compound, symmetry, system, experiment, theory, remark, result
"WS2, doped with 10^20.6 cm⁻³ Nb, grown at 1100 °C with anion share 0.8", -, -, -, HSE06 defect energies in mass action, -, log10 of the p-type carrier density in 1/cm³ 20.60; dopant supersaturation -0.0411 eV
potassium hexafluoroplatinate(IV), "P-3m1, no. 164", -, -, r2SCAN+rVV10, -, net magnetic moment μ 0.0 μB/atom
rock-salt europium(II) oxide, -, -, "band gap 1.1 eV (rocksalt), density 8.16 g/cm³ (cubic, theoretical density)", HSE06, -, calculated E_g (direct) 0.35 eV; density ρ 8.30 g/cc
K2NaSb, "P6_3/mmc, no. 194", -, -, r2SCAN, -, calculated E_gap 0.9 eV
BaPd2Si(011) surface, "Pnma, no. 62", -, -, r2SCAN, -, surface energy 0.9 J/m^2
hafnium in a silica zeolite of chabazite topology with 3 germanium atoms, -, -, -, r2SCAN-D4, -, magnitude of the H2O adsorption energy 91.8 kJ mol⁻¹; density ρ 2.07 g/cc; restricting pore diameter 3.6 angstrom
Sr5Al9, "R-3m, no. 166", -, -, PBE, -, net magnetic moment μ 0.0 μB/atom
YTa5Ru4(001) surface, "P4/mmm, no. 123", -, -, r2SCAN, -, vacuum work function 2.2 eV
AgTe3I, Pmna, -, -, r2SCAN+rVV10, -, E_form -0.1 eV/atom
ordered In0.5Al0.5Cl2, "I4_1/a, no. 88", H_i, -, "r2SCAN+rVV10, against HSE06's band edges", -, donor level of interstitial hydrogen below the conduction-band minimum 2.82 eV; acceptor CTL w.r.t. VBM 1.98 eV; energy separation between the deepest defect level and the nearest band edge 1.98 eV
"AlSb with 10^20.4 mercury dopant atoms per cubic centimetre, synthesized at 900 °C with the anion share set to 0.95", -, -, -, HSE (33% exact exchange) defect energies in mass action, -, log10 of the p-type carrier density in 1/cm³ 20.15; dopant supersaturation 0.271 eV
BaHo2PdO5, P4/mbm, -, -, HSE06, 4f levels left out, calculated E_g (direct) 4.01 eV
single Ti dopant in Y2O3 at a relative chemical potential Δμ(O) of −3.3 eV, -, -, -, "VASP (HSE06 single points, Freysoldt)", Fermi level 2 eV below the conduction edge, formation energy 0.643 eV
cubic stannous tungstate, -, -, -, r2SCAN, -, density ρ 6.07 g/cc; E_coh 5.74 eV/atom
TlCuIn2Se4, "R3m, no. 160", -, -, r2SCAN, -, cell volume per atom 25 Å³/atom
CsRu2As2(001) surface, "I4/mmm, no. 139", another cut, -, PBE, -, surface energy 0.5 J/m^2
Cs3Sc(AsO4)2, "P-3m1, no. 164", -, -, r2SCAN, -, calculated E_gap 4.6 eV
"GaSe with 10^17.5 cadmium dopant atoms per cubic centimetre, synthesized at 600 °C with the anion share set to 1", -, -, -, VASP (PBEsol with hybrid band edges), -, log10 of the p-type carrier density in 1/cm³ 16.54; log10 of the compensating charge density in cm⁻³ 16.63; common logarithm of the solubility per cubic centimeter 16.54; dopant supersaturation 0.315 eV
CaBe2Ge2-type YIr2Si2, -, compare: structure, "volume 16.12 Å³/atom (293 K, diffraction)", PBEsol, -, PBEsol equilibrium volume 16.35 Å³/atom; E_f (PBEsol) -1.099 eV/atom
delafossite copper gallium oxide, -, -, "density 6.034 g/cm³ (X-ray); CuGaO2 (Pna21): band gap 1.47 eV (powder, diffuse reflectance absorption edge)", HSE06+D3, -, calculated E_g (direct) 3.96 eV; density ρ 6.41 g/cc; energy above the convex hull of competing phases -9 meV per atom
Zr2CdC, "P6_3/mmc, no. 194", -, -, r2SCAN+rVV10, -, density ρ 7.01 g/cc; E_coh 5.89 eV/atom; electronic DOS g(E_F) 0.532 per eV per atom
Ac2RuIn(001) surface, "Pmmn, no. 59", -, -, r2SCAN+rVV10, -, vacuum work function 2.7 eV
"HfO2: the (−111) surface of monoclinic HfO2 with 1 N, 1 O and 2 H added, structure 5c33ff", -, -, -, r2SCAN, -, energy referenced to the starting point -5.16 eV
CuBe2O2F, "R-3m, no. 166", -, -, DD-r2SCANH with spin-orbit coupling, -, calculated E_gap 4.3 eV